Computed values

| Formula | Symmetry | System | experimental value | Method | Remark | Result |
|---|---|---|---|---|---|---|
| ordered Hg₀.₅Zn₀.₅Se₀.₂₅Te₀.₇₅ | Pm | - | - | DFT-HSE06 | doubtful | calculated maximum bandgap in the neighbourhood of the Fermi energy 0.460 eV |
| Ba2NiTe4O10Cl2 | P-1 | neutral Te vacancy (3-fold site), 38-atom cell | - | DSH | doubtful | calculated maximum bandgap in the neighbourhood of the Fermi energy 2.585 eV |
| Sc₂PbHfO₆ | R3 | manganese-for-scandium substitution (MnSc) (site 2 of 2), substituted fraction x = 1/8 | - | DD-RSH-CAM | - | calculated maximum bandgap in the neighbourhood of the Fermi energy 3.368 eV; calculated HOMO-LUMO gap 0.000 eV; cell spin magnetic moment 4 μ_B; largest on-site spin moment 3.958 μ_B |
| m-LaNbO₄ | - | yttrium-for-lanthanum substitution (YLa), substituted fraction x = 1/4 | LaNbO4 (C2/c): optical gap 4.35 eV (from a fit that allows for excitons, at an unstated temperature, by diffuse reflectance, on a powder) | DFT-r2SCAN | - | calculated maximum bandgap in the neighbourhood of the Fermi energy 4.188 eV; calculated HOMO-LUMO gap 4.188 eV |
| Rb₂LaBiSe₄ | P2/m | - | - | r²SCAN+D3(BJ) | - | calculated maximum bandgap in the neighbourhood of the Fermi energy 2.108 eV; calculated HOMO-LUMO gap 2.108 eV |
| Cs₂Au₂SnS₄ | C2/c | gallium-for-tin substitution (GaSn), substituted fraction x = 1/4 | - | DFT-PBEsol | doubtful: this method may have relaxed the cell to another structure than the given one | calculated maximum bandgap in the neighbourhood of the Fermi energy 1.819 eV; calculated HOMO-LUMO gap 0.000 eV |
| Na₃WO₃F₃ | R3 | neutral sodium-site vacancy (VNa) (site 2 of 3), cell size N_atoms = 30 | - | DFT-PBEsol | - | calculated maximum bandgap in the neighbourhood of the Fermi energy 4.431 eV; calculated HOMO-LUMO gap 0.000 eV |
| AcPtI | - | Br substituting for I in a sheet, 25% Br | - | DFT-HSE06 | - | calculated maximum bandgap in the neighbourhood of the Fermi energy 0.965 eV; calculated HOMO-LUMO gap 0.965 eV |
| In6GaSnP6 | P1 | close pair | - | DFT-HSE06 | - | calculated maximum bandgap in the neighbourhood of the Fermi energy 0.800 eV; calculated HOMO-LUMO gap 0.800 eV |
| K2YSbS4 | P2/m | - | - | DFT-HSE06 | - | calculated maximum bandgap in the neighbourhood of the Fermi energy 2.212 eV; calculated HOMO-LUMO gap 2.212 eV |
| GaAl5P5As | Pm | Sb substituting for P (site 3 of 5), 1 in 10 | - | evGW0@r²SCAN | - | calculated maximum bandgap in the neighbourhood of the Fermi energy 1.855 eV; calculated HOMO-LUMO gap 1.855 eV |
| Sr2OTe | Cmcm | - | - | DFT-PBEsol | - | calculated maximum bandgap in the neighbourhood of the Fermi energy 1.438 eV; calculated HOMO-LUMO gap 1.438 eV |